{"formula": "Ag₂CoSiTe₄", "sg": "I4̄2m, #121", "xc": "MACE-MPA-0 (machine-learned potential)", "volume [Å³/atom]": 29.1}
{"formula": "Au2InSeS2", "sg": "Cc", "xc": "DFT-r2SCAN", "volume [Å³/atom]": 23.6}
{"formula": "PbCd4Se5", "sg": "R3m", "xc": "PET-OMat-S (machine-learned potential)", "volume [Å³/atom]": 31.8}
{"formula": "Ag₂Sn₅", "sg": "C2/m, #12", "xc": "AM05", "volume [Å³/atom]": 23.8}
{"formula": "URuB₄", "sg": "Cmmm, #65", "case": "[001] axis strained uniaxially by +3%", "xc": "MS-B86bl", "volume [Å³/atom]": 10.1}
{"formula": "C₂₂H₁₈N₄O₆S₂", "sg": "P2₁/c, #14", "xc": "rVV10", "volume [Å³/atom]": 9.7, "experiment": "volume = 9.99 Å³/atom (123 K, diffraction)"}
{"formula": "AgSn₂Sb", "sg": "R3̄m, #166", "case": "-1% (0001) biaxial strain", "xc": "DFT-PBEsol", "volume [Å³/atom]": 25.3}
{"formula": "VRu₄Ge₃", "sg": "I4/mmm, #139", "xc": "DFT (LDA)", "volume [Å³/atom]": 13.1}